First-principles data

| Compound | Symmetry | Case | Method | Remark | Result | lab value |
|---|---|---|---|---|---|---|
| CuTaN₂ | #122 | - | HSE06+D3 | - | volume 12.3 Å³ per atom | CuTaN2 (R-3m): volume 12.38 Å³/atom (293 K, diffraction) |
| Y₃NbO₇ | #20 | - | hybrid DFT (HSE06) | - | calculated least direct gap 4.67 eV | - |
| Ta₅GaSi₃ | #62 | (301) surface plane | DFT (r2SCAN) | - | work function 4.42 eV | - |
| Mg15Ti16RuO48 | R3 | - | DFT (r2SCAN) | - | volume 10.2 Å³ per atom | - |
| ScMg2 | P-3m1 | - | DFT (r2SCAN) | - | density 2.19 g/cm³; energy above competing phases 37 meV/atom; states at Fermi level 0.69 per eV per atom | - |
| Ag₂BiCu₄O₈ | #139 | double counting: following, kelvin: 600 | r²SCAN+DMFT at 600 K, paramagnetic | with its metals' d counts shifted unequally | mass enhancement by DMFT 1.48 | - |
| GaAlO₃ | #148 | - | DD-r²SCANH with spin-orbit coupling | - | calculated band gap 7.65 eV | GaAlO3 (alloy, R-3c): band gap 6.45 eV (film, XPS energy-loss onset) |
| Nd₂Si₂O₇ | #2 | - | hybrid DFT (HSE06) | 4f moments left out | net magnetic moment 0.00 μB per atom | - |